With r²SCAN, we obtain for Na replacing Ba (Na$_{\mathrm{Ba}}$) in Ba$_4$SrAu$_2$O$_8$ in I4/mmm, No. 139 (1 out of 12) a substitution energy of 3.7 eV.

Calculations on Sr$_2$FeAuO$_6$ in R-3, No. 148 with GGA-PBEsol (remark: not the ground state; doubtful) yield a lowest optical phonon at the zone centre (negative if imaginary) of 30.29 cm⁻¹.

Calculations on the neutral Ca vacancy (V$_{\mathrm{Ca}}$) in Ca$_2$Pt$_3$CuAl$_4$ in P-4m2, No. 115 (30-atom supercell) with r²SCAN+SOC yield a density of states within about 0.4 eV of the Fermi level of 0.432 states/eV per atom.

Calculations on the (11-20) surface of Pd2AsTe in P-6m2 (6.0 Å film) with PET-MAD-S 1.6 (machine-learned potential) yield a surface energy of 0.6 J/m2.

With HISS, we obtain for a CoNi$_2$(001) slab in Immm, No. 71 (7.3 Å thick film) (remark: doubtful: the cells may be in different spin or electronic states, so their differences needn't come from the stated change) a net magnetic moment of 1.3 μB/atom.

Calculations on Sc$_4$N$_2$Se$_3$ in C2/m, No. 12 with r²SCAN yield a mean electron effective mass of 0.78 m_e.

With vdW-DF-cx, we obtain for a neutral Lu antisite on the Sr site (Lu$_{\mathrm{Sr}}$) in Sr$_2$LuBiO$_6$ in C2/m, No. 12 (30-atom supercell) (remark: doubtful: the moment doesn't fit the electron count, so bands are partly filled on this k-mesh) a net spin moment of the cell of 0.565 μB and a largest spin moment on one atom of 0.094 μB.

With r²SCAN, we obtain for the neutral Mo vacancy (V$_{\mathrm{Mo}}$) (next to 3 Al, 10 Mo and 1 Ti) in TiMo$_6$Al in C2/m, No. 12 (24-atom supercell) a mean outward shift of the defect site's first shell of neighbours of -0.013 Å and a largest shift of a host atom of 0.047 Å.

With r²SCAN+D3(BJ), we obtain for the neutral In vacancy (V$_{\mathrm{In}}$) (site 2 of 3) in Sc$_2$In$_3$Ga$_3$N$_8$ in Cm, No. 8 (relative to the pure elements, supercell of 32 atoms) (remark: doubtful: it includes the strain energy of another functional's geometry) a formation energy of 6.3 eV.

Calculations on LaIrPdGa$_2$ in P4/nmm, No. 129 with PET-OMAD-S (machine-learned potential) (remark: doubtful: it relaxed to a cell whose proportions differ from the given one's by over 8%; without LO-TO splitting) yield a highest zone-center phonon frequency of 215 cm-1.

With HSE, we obtain for the (101) surface of scheelite SrWO4 in I41/a (14.8 Å film) an ionization energy of 6.9 eV.

Calculations on Bi replacing Ge (Bi$_{\mathrm{Ge}}$) in ZnGeSn$_2$O$_6$ in R3, No. 146 (1 out of 4) with r²SCAN+SOC yield a substitution energy of 0.9 eV.

With HSE06+D3, we obtain for ZrSe2Br2 in C2/m a lattice constant a of 6.782 Å, a lattice constant b of 12.42 Å and a lattice constant c of 7.214 Å.

With r²SCAN+SOC, we obtain for a neutral Ag-on-Mo antisite (site 3 of 3) in Mo5Ag in C2/m (36-atom cell) a density of states within about 0.4 eV of the Fermi level of 0.619 states/eV per atom.

With DFT-LDA, we obtain for Pb substituting for Si in LaV2Si2C in P4/mmm (1 in 8) a density of states within about 0.4 eV of the Fermi level of 0.660 states/eV per atom.

Calculations on Sc2ZrTi3Mn2P4 in Cm with GGA-PBEsol yield a volume of 15 Å³/atom.

Calculations on a TiTaMnIr(110) slab in F-43m, No. 216 (6.5 Å thick film) with rMS-RPBEl (remark: doubtful) yield a net magnetic moment of 0.2 μB/atom.

Calculations on neutral C in an interstitial position (C$_{\mathrm{i}}$) in Ir$_7$Zn in Fm-3m, No. 225 (iridium-rich, 32 atoms/cell) with HSE (remark: doubtful: it includes the strain energy of another functional's geometry) yield a formation energy of 1.1 eV.

Calculations on Re replacing Sr (Re$_{\mathrm{Sr}}$) in Sr$_2$SnO$_4$ in P4$_2$/ncm, No. 138 (1 out of 8) with HSE (remark: doubtful: differences from other cells or methods may come from unequal k-meshes, smearings or other settings) yield a largest spin moment on one atom of 1.722 μB.

Calculations on a ScPd$_5$Zn$_4$(110) slab in P4/mmm, No. 123 (9.0 Å thick film) with SOGGA yield a density of states within about 0.2 eV of the Fermi level of 0.339 states/eV per atom.

With vdW-DF-C09, we obtain for an Au$_2$Cu(10-10) slab in P-62m, No. 189 (13.0 Å thick film) (remark: doubtful: it includes the strain energy of another functional's geometry) a surface energy of 1.7 J/m2.

Calculations on a neutral Ag antisite on the I site (Ag$_{\mathrm{I}}$) (site 2 of 2) in AgGaBr$_2$I$_2$ in P1, No. 1 (30-atom supercell) with r²SCAN yield a calculated widest gap near the Fermi level of 2.671 eV and a calculated gap between filled and empty levels of 2.671 eV.

With BLYP, we obtain for a MgCdTe$_2$(010) slab in C2/m, No. 12 (10.5 Å thick film) a work function of 4.5 eV.

As measured, MgMoO4 (C2/m) has an optical gap of 4.97 eV (the energy at which the edge's Urbach tails converge, from 100 to 500 K, by optical absorption, on a single crystal). Calculations on vanadium replacing Mo (site 2 of 2) in β-MgMoO$_4$ (1 out of 4) with HSE yield a calculated widest gap near the Fermi level of 3.236 eV, a calculated gap between filled and empty levels of 1.808 eV, a net spin moment of the cell of 1 μB and a largest spin moment on one atom of 0.484 μB.